HSEsol gives a K2PtCl6-type Rb₂TiCl₆(111) slab (5.9 Å film) a calculated bandgap of 3.6 eV.
As measured, Li2PdO2 (Immm) has a volume of 10.41 Å³/atom (diffraction). CHGNet 0.3.0 (machine-learned potential) gives Li₂PdO₂ (Immm) a volume per atom of 11 Å³/atom.
PBEsol gives NiSi₂P₃ (Imm2) a volume per atom of 17 Å³/atom.
optB86b-vdW predicts that the (11-20) surface of GaAlNP (P3m1) (8.7 Å film) (remark: doubtful: it includes the strain energy of another functional's geometry) has a γ_surf of 0.5 J/m².
PBE+D3(BJ) gives Cr replacing vanadium (Cr_V) in MoVS₄ (P-6m2) (1 in 4) an electronic density of states near the Fermi level (within about 0.4 eV) of 0.317 states/eV per atom, a spin polarisation in the vicinity of the Fermi level of -19.84 %, a cell spin magnetic moment of 0.710 Bohr magnetons and a maximum atom-resolved spin moment of 0.950 Bohr magnetons.
PBE predicts that an ordered Mg₀.₅Cd₀.₂₅Zn₀.₂₅O(110) slab (P4mm) (4.4 Å film) has an EA of 3.2 eV.
PBEsol gives a neutral O vacancy (V_O) (site 3 of 3) in Mg₂ZnO₃ (Cc) (36-atom cell) a mean outward displacement of first-shell atoms from the defect site of -0.102 angstrom and a maximum displacement of a host atom from its unrelaxed position of 0.232 angstrom.
PBE+D3(BJ) gives a two-dimensional structure of Sb₂SSeTe (P2₁/m) (1 layer) a cleavage energy of 0.4 J/m².
HSEsol gives Hg replacing In (Hg_In) in InGaAlP₃ (P3m1) (1 in 4) (remark: doubtful) a cell spin magnetic moment of 0.000 Bohr magnetons and a maximum atom-resolved spin moment of 0.000 Bohr magnetons.
PBE predicts that an ordered CdS₀.₅Se₀.₅(11-20) slab (R3m) (6.3 Å film) (remark: doubtful: it includes the strain energy of another functional's geometry) has a γ_surf of 0.4 J/m².
PBEsol predicts that Ti₈C₅ (R-3m) has an electronic density of states near the Fermi level (within about 0.4 eV) of 0.507 states/eV per atom.
SevenNet-l3i5 (machine-learned potential) predicts that Zn replacing In (Zn_In) in ordered Hf₂In₀.₅Al₀.₅C (P-6m2) (1 in 4) has an energy of substitution of 0.5 eV.
PBE gives a neutral O interstitial in InCu3O2 (R-3m) (24-atom cell) an electronic density of states near the Fermi level (within about 0.4 eV) of 0.213 states/eV per atom.
PBEsol gives the (010) surface of CdHgZnTe3 (Cm) (4.6 Å film) a calculated bandgap of 1.7 eV.
PBE0@PBE predicts that an ordered Hf₀.₅Zr₀.₅O₂(100) slab (Pmmn) (5.3 Å film) has an ionization energy of 6.1 eV.
PBEsol gives HfZrTiGeO₈ (I-4) an effective mass of electrons of 2.28 m_e.